First-principles data

Q: What does revPBE give for TiTaGe4 [F222]?
A: The volume is 16.9 Å³ per atom.

Q: What does PET-OMat-S (machine-learned potential) give for BeSO4 [I-4]?
A: The volume is 12.3 Å³ per atom.
Experiment gives BeSO4 (I-4) a volume of 11.59 Å³/atom (diffraction).

Q: What does AM05 give for Sr2TiSnO6 [P4/mmm]?
A: The volume is 12.8 Å³ per atom.

Q: What does PET-OMat-S+D3(BJ) (machine-learned potential) give for ordered CdS0.75Se0.25 [R3m]?
A: The volume is 26.0 Å³ per atom.

Task: estimate the PBE+D3(BJ)-ATM result for CuGaSSe [P3m1].
Answer: volume 21.3 Å³ per atom

Q: What does DFT (PBE) give for TiSi2O6 [C222] (3 GPa)?
A: The volume is 15.7 Å³ per atom.

Q: What does rigid-ion Morse (force field) give for Sr2ZrGeO6 [Fm-3m]?
A: The volume is 12.6 Å³ per atom.

Q: What does r2SCAN meta-GGA give for hexagonal diamond Si (ε_biax = -1.5% in the (0001) plane)?
A: The volume is 19.6 Å³ per atom.
In the lab, unstrained Si (Fd-3m) shows a volume of 20.02 Å³/atom (300 K, diffraction).

Task: estimate the DFT (PBE) result for MoIr [R-3m].
Answer: volume 15.0 Å³ per atom
Experimentally, MoIr (Pmma) has a volume of 14.64 Å³/atom (diffraction).

Q: What does DFT (PBE) give for fcc Ir?
A: The volume is 14.5 Å³ per atom.
In the lab, it shows a volume of 14.15 Å³/atom (diffraction).

Q: What does DFT (PBEsol) give for LaTe [P6_3mc] (remark: doubtful: it relaxed to a cell whose proportions differ from the given one's by over 8%)?
A: The volume is 40.9 Å³ per atom.
When LaTe (Fm-3m) is measured, the volume is 33.11 Å³/atom (diffraction).

Task: estimate the PBE+D3(BJ) result for MoSSe [P-6m2].
Answer: volume 18.4 Å³ per atom